First-principles data

CsTeO₃ (space group R3m) by HSE06 → computed band gap 0.76 eV
Cs2HBr (space group P4/mmm) by HSE06 → computed band gap 4.06 eV
KGeON (space group Pca2₁) by HSEsol → computed band gap 4.59 eV
BaRh₃Pb₆ (space group Cmcm) by r2SCAN → computed band gap 0.00 eV
Sr₂BeF₆ (space group P3̄m1) by HSE06 → computed band gap 10.25 eV
Ra₄Ba₂Au₃As₃ (space group P3̄m1) by HSE06 → computed band gap 0.97 eV
CuSiB₆ (space group Cmce) by HSEsol → computed band gap 1.56 eV
KN₃ (space group C2/m) by r2SCAN → computed band gap 4.47 eV
Cs₄NiO₅ (space group P1̄) by r2SCAN+U → computed band gap 0.61 eV
SmAuAs₂ (space group Pnma) by r2SCAN (remark: 4f levels left out) → computed band gap 0.00 eV
YInO₃ (space group P6₃/mmc) by r2SCAN → computed band gap 2.64 eV; vs expt.: YInO3 (P63cm): band gap = 3.8 eV (powder, diffuse reflectance edge)
BaMg₂P₂ (space group Pnma) by HSE06 → computed band gap 1.86 eV